In6TeS5 [Cm] | HSE06+D3(BJ) | theoretical band-gap energy: 1.48 eV
WPbCaO6 [P312] | r2SCAN | harmonic average of the effective mass of holes over crystal directions: 4.029 m0
CuCsC2 [P4/mmm] | r2SCAN | me*: 0.44 m0
PbSnCd2Ge2P2As2 [P1], (100) in-plane biaxial strain of -1.6% | PBEsol | electronic density of states near the Fermi level (within about 0.2 eV): 0.119 states/eV per atom | E_strained − E_unstrained: 3.416 meV/atom | avg. in-plane stress (+ = tension): -1.415 GPa
Al2InNP2 [Imm2] | PBEsol (remark: doubtful) | direction-averaged optical dielectric constant: 8.813 | κl,avg (300 K): 25.90 W/m-K | direction-averaged lattice contribution to the thermal conductivity at room temperature with every element isotopically pure: 25.96 W/m-K | static refractive index n(0) averaged over directions: 2.969
ordered Mg0.6Cd0.4Se [R-3m] | PBEsol | formation energy: -0.93 eV per atom
ordered Ga2P0.5Sb0.5Bi [R3m] | HSE06 | formation energy: -0.12 eV per atom
monoclinic barium carbonate | PET-OMat-S+D3(BJ) (machine-learned potential) | mean atomic volume: 16.0 Å3/atom [experiment: BaCO3 (Pnma): volume 15.19 Å³/atom (diffraction)]